Simulation summary

crystal, symmetry, case, functional, remark, result, lab value
double perovskite Ba₂LiO₆Os, -, (111) in-plane biaxial strain of -0.75%, PBEsol, doubtful: the smearing may have much effect on the result, largest local spin magnetic moment μ_spin 0.000 Bohr magnetons, -
pyrophanite (MnO₃Ti), -, +2.25% [11̄00]/[112̄0] shear strain, PBE, -, largest local spin magnetic moment μ_spin 4.306 Bohr magnetons; strain energy per atom 1.234 meV/atom; shearing stress 1.609 GPa, "unstrained MnO3Ti (R-3): ordered moment = 4.55 μB (powder, for Mn, 4.2 K, neutron diffraction)"
orthorhombic InO₅Sr₂V, #46, -, r2SCAN, -, largest local spin magnetic moment μ_spin 1.830 Bohr magnetons, -
cubic Mn₃Te₄Zn, #215, -, r2SCAN, -, largest local spin magnetic moment μ_spin 4.453 Bohr magnetons, -
hexagonal S₄VZr, #187, lattice parameters set to ZrMoS₄ values, LDA, -, largest local spin magnetic moment μ_spin 0.420 Bohr magnetons, -
cubic perovskite CaO₃V, -, P = 12 GPa, r2SCAN, doubtful, largest local spin magnetic moment μ_spin 0.725 Bohr magnetons, -
rhombohedral CoCs₂F₆Li, #166, (0001) in-plane biaxial strain of -1%, HSE06, "doubtful: the run may have ended in a false, metastable or unconverged electronic or spin state", largest local spin magnetic moment μ_spin 3.204 Bohr magnetons, -
tetragonal Cl₂Co₂O₅Sr₃, #139, uniaxial [110] strain of -0.75%, r2SCAN, doubtful, largest local spin magnetic moment μ_spin 2.688 Bohr magnetons, -
rhombohedral BaMn₂O₈Sb₂, #148, -, PBE+U, -, largest local spin magnetic moment μ_spin 4.590 Bohr magnetons, -
Mn2Pb3O8, C2, -, PBE+U, -, largest local spin magnetic moment μ_spin 2.000 Bohr magnetons, -
rhombohedral MnNi₆O₈, #166, (0001) in-plane biaxial strain of +0.5%, PBE, -, largest local spin magnetic moment μ_spin 2.760 Bohr magnetons; average in-plane stress (σ_xx + σ_yy)/2 (tensile > 0) 1.245 GPa, -
rhombohedral Cs₂F₆TlV, #166, -, PBE+U, -, largest local spin magnetic moment μ_spin 1.890 Bohr magnetons, -
monoclinic Cu₂O₇V₂, #12, +1.12% [100]/[010] shear strain, PBE, -, largest local spin magnetic moment μ_spin 0.494 Bohr magnetons; strain energy per atom 0.044 meV/atom; shearing stress 0.084 GPa, "unstrained Cu2O7V2 (Fdd2): ordered moment = 0.84 μB (for Cu, 5 K, neutron powder diffraction)"
CaMnN2, P63/mmc, spins alternating (10-10) planes, PBEsol, -, largest local spin magnetic moment μ_spin 2.448 Bohr magnetons, -
CrIO, -, sheet, PBE+U, not the ground state, largest local spin magnetic moment μ_spin 3.103 Bohr magnetons, -
trigonal As₂Cd₃I₂Mn, #156, FM spin arrangement, HSE06, -, largest local spin magnetic moment μ_spin 4.469 Bohr magnetons, -